Computed values

Ba1 S3 Sn2 (space group C2/c); r2SCAN+rVV10 shifted to the HSE06 gap; real part of the refractive index at 589 nm with the electric field 22° off the a axis: 3.33; refractive index along the b axis at 589 nm: 3.57; principal index of refraction at λ = 589 nm with vibration direction 41° from c: 3.90
Ag1 Ba1 Cl6 Rh1 (space group P312); r2SCAN+rVV10 shifted to the HSE06 gap; refractive index at 589 nm (E ⊥ c): 1.99; refractive index at 589 nm for light polarized along c: 1.94
Ca1 Cl2 I1 (space group P-1); r2SCAN+rVV10 shifted to the HSE06 gap; RI at 589 nm (close to the ab-plane normal): 1.68; real part of the refractive index at 589 nm with the electric field 14° off the a axis: 1.79; index of refraction at 15° to the b-axis for a wavelength of 589 nm: 2.04
O7 Si2 Yb1 Zr1 (space group C2); r2SCAN shifted to the HSE06 gap; RI (λ = 589 nm, ⊥ ab plane): 1.98; n_a(589 nm): 2.91; refractive index along the b axis at 589 nm: 3.37
wurtzite CdSe (space group P63mc); r2SCAN+rVV10 shifted to the HSE06 gap; refractive index at 589 nm (E ⊥ c): 2.66; refractive index at 589 nm for light polarized along c: 2.69; vs experiment: refractive index = 2.452 (hexagonal, single crystal, at 3390 nm, in the basal plane), refractive index = 2.4685 (at 4000 nm, along c, minimum deviation in a prism)
Mg1 O6 Ru2 (space group P-31m); r2SCAN shifted to the HSE06 gap; refractive index at 589 nm (E ⊥ c): 3.54; refractive index at 589 nm for light polarized along c: 3.31
iodine monobromide (space group Cmcm); r2SCAN+rVV10 shifted to the HSE06 gap; n_a(589 nm): 1.89; refractive index along the b axis at 589 nm: 2.89; refractive index at 589 nm for light polarized along c: 3.67
Ag2 Cl6 Cs2 Mn1 (space group C2/m); r2SCAN+U+rVV10 shifted to the HSE06 gap; principal index of refraction at λ = 589 nm with vibration direction 15° from c: 1.81; refractive index along the b axis at 589 nm: 1.84; real part of the refractive index at 589 nm with the electric field 15° off the a axis: 1.87
C6H18B10O2 (space group P-1); r2SCAN+rVV10 shifted to the HSE06 gap; real part of the refractive index at 589 nm with the electric field 41° off the a axis: 1.70; principal index of refraction at λ = 589 nm with vibration direction 38° from c: 1.73; index of refraction at 49° to the b-axis for a wavelength of 589 nm: 1.74
Bi2 Sr2 Zn1 (space group Cmc2_1); r2SCAN+rVV10 shifted to the HSE06 gap; n_a(589 nm): 4.39; refractive index along the b axis at 589 nm: 4.24; refractive index at 589 nm for light polarized along c: 4.29
Fe1 Ni1 O8 P2 (space group R3); r2SCAN+U shifted to the HSE06 gap; refractive index at 589 nm (E ⊥ c): 1.69; refractive index at 589 nm for light polarized along c: 2.20
La1 O6 Sc1 Tc1 (space group C2); r2SCAN shifted to the HSE06 gap; refractive index along the b axis at 589 nm: 1.83; principal index of refraction at λ = 589 nm with vibration direction 51° from c: 2.21; real part of the refractive index at 589 nm with the electric field 25° off the a axis: 2.39